Task: estimate the PET-MAD-S 1.6 (machine-learned potential) result for Al3AsIn3Sb5 (No. 156).
Answer: c44 21.90 GPa, VRH Poisson's ratio 0.287, Vickers hardness HV from an empirical formula 3.649 GPa, longitudinal sound speed in the polycrystalline material 4.041 km/s, transverse elastic wave velocity in the polycrystal 2.209 km/s and ΘD (elastic) 233.5 K

Task: estimate the PET-OMat-S (machine-learned potential) result for CuTe6Zn5 (No. 156).
Answer: c44 14.18 GPa

Q: What does SevenNet-0 (machine-learned potential) give for AlGa2O6Sc (No. 146)?
A: The c44 is 73.98 GPa, the VRH Poisson's ratio is 0.317, the longitudinal sound speed in the polycrystalline material is 7.860 km/s, the transverse elastic wave velocity in the polycrystal is 4.072 km/s and the ΘD (elastic) is 625.6 K.

Q: What does MACE-MPA-0 (machine-learned potential) give for Cs2K3NaO2Te (P-4m2)?
A: The c44 is 5.57 GPa, the VRH Poisson's ratio is 0.309, the longitudinal sound speed in the polycrystalline material is 3.078 km/s, the transverse elastic wave velocity in the polycrystal is 1.618 km/s and the ΘD (elastic) is 163.0 K.

Task: estimate the PET-OMat-S (machine-learned potential) result for InN3ScY (No. 156).
Answer: c44 75.56 GPa

Task: estimate the GGA-PBEsol result for InC (Fm-3m).
Answer: c44 57.17 GPa, VRH Poisson's ratio 0.303, longitudinal sound speed in the polycrystalline material 5.410 km/s, transverse elastic wave velocity in the polycrystal 2.875 km/s and ΘD (elastic) 401.4 K

Q: What does PET-OMat-S (machine-learned potential) give for Al2Sc2Sn (No. 127)?
A: The c44 is 56.66 GPa and the VRH Poisson's ratio is 0.343.

Experiment gives AgAsCa (P-62m) a Debye temperature of 278 K (single crystal, calorimetric, low-temperature Cp/T fit with T^3 and T^5 terms).
Task: estimate the LDA result for AgAsCa (No. 194).
Answer: c44 31.69 GPa, VRH Poisson's ratio 0.274, longitudinal sound speed in the polycrystalline material 4.432 km/s, transverse elastic wave velocity in the polycrystal 2.474 km/s and ΘD (elastic) 297.9 K

Q: What does MACE-MPA-0 (machine-learned potential) give for CoCu2Pd3Sn6 (No. 164)?
A: The c44 is 43.98 GPa.

Q: What does PET-OMat-S (machine-learned potential) give for Ag10LaNa (No. 191)?
A: The c44 is 19.93 GPa.

Task: estimate the SevenNet-0 (machine-learned potential) result for Cd3HgS3Se (No. 156).
Answer: c44 11.69 GPa, VRH Poisson's ratio 0.371, longitudinal sound speed in the polycrystalline material 3.506 km/s, transverse elastic wave velocity in the polycrystal 1.588 km/s and ΘD (elastic) 177.0 K

Task: estimate the WC result for MnV (No. 221).
Answer: c44 97.41 GPa, VRH Poisson's ratio 0.292, longitudinal sound speed in the polycrystalline material 7.646 km/s, transverse elastic wave velocity in the polycrystal 4.143 km/s and ΘD (elastic) 609.6 K

Q: What does GGA-PBE give for antifluorite Li2S (Fm-3m)?
A: The c44 is 33.37 GPa, the VRH Poisson's ratio is 0.182, the longitudinal sound speed in the polycrystalline material is 7.200 km/s, the transverse elastic wave velocity in the polycrystal is 4.490 km/s and the ΘD (elastic) is 590.5 K.

As measured, HfN (Fm-3m) has a C44 of 150 GPa (rock salt), a Poisson's ratio of 0.25 (cubic) and a Debye temperature of 291 K (NaCl type, 298 K, diffraction, X-ray Debye-Waller factors).
Q: What does LDA give for rock-salt HfN?
A: The c44 is 126.4 GPa, the VRH Poisson's ratio is 0.261, the longitudinal sound speed in the polycrystalline material is 6.160 km/s, the transverse elastic wave velocity in the polycrystal is 3.505 km/s and the ΘD (elastic) is 519.5 K.

Q: What does MACE-MPA-0 (machine-learned potential) give for CrN2Nb (No. 166)?
A: The c44 is 141.9 GPa, the VRH Poisson's ratio is 0.364, the longitudinal sound speed in the polycrystalline material is 7.219 km/s, the transverse elastic wave velocity in the polycrystal is 3.334 km/s and the ΘD (elastic) is 524.4 K.

Q: What does PET-OMat-S (machine-learned potential) give for Fe4Si3Sn (No. 146)?
A: The c44 is 87.63 GPa.

Q: What does MACE-MPA-0 (machine-learned potential) give for O6SnSr2Ti (No. 123) (in the Ba2TiSnO6 lattice)?
A: The c44 is 80.38 GPa, the VRH Poisson's ratio is 0.218, the longitudinal sound speed in the polycrystalline material is 6.457 km/s, the transverse elastic wave velocity in the polycrystal is 3.876 km/s and the ΘD (elastic) is 531.7 K.

In the lab, AlRu (Pm-3m) shows a Poisson's ratio of 0.28 (polycrystal, experimental column of Table 8).
Task: estimate the LDA result for B2 AlRu.
Answer: c44 139.9 GPa, VRH Poisson's ratio 0.282, longitudinal sound speed in the polycrystalline material 6.873 km/s, transverse elastic wave velocity in the polycrystal 3.789 km/s and ΘD (elastic) 535.6 K

Q: What does MACE-MPA-0+D3(BJ) (machine-learned potential) give for HgS2Zn (No. 156)?
A: The c44 is 18.05 GPa.

When Ag (Fm-3m) is measured, the C44 is 45.5 GPa (single crystal, 298 K).
Task: estimate the GGA-PBEsol result for Ag.
Answer: c44 53.74 GPa

Task: estimate the PET-MAD-S 1.6 (machine-learned potential) result for PbSi7 (No. 121).
Answer: c44 55.73 GPa, VRH Poisson's ratio 0.252, longitudinal sound speed in the polycrystalline material 5.995 km/s, transverse elastic wave velocity in the polycrystal 3.451 km/s and ΘD (elastic) 405.7 K

Q: What does SevenNet-l3i5 (machine-learned potential) give for AlGaIn2S6 (No. 187)?
A: The c44 is 34.43 GPa, the VRH Poisson's ratio is 0.350, the longitudinal sound speed in the polycrystalline material is 5.212 km/s, the transverse elastic wave velocity in the polycrystal is 2.502 km/s and the ΘD (elastic) is 301.1 K.

Q: What does SevenNet-0 (machine-learned potential) give for HfSi3C4 (P3m1) (on the lattice of TiSi3C4)?
A: The c44 is 21.01 GPa.

Task: estimate the MACE-MPA-0 (machine-learned potential) result for CdS5SeZn5 (No. 156).
Answer: c44 22.24 GPa, VRH Poisson's ratio 0.313, longitudinal sound speed in the polycrystalline material 4.780 km/s, transverse elastic wave velocity in the polycrystal 2.495 km/s and ΘD (elastic) 297.7 K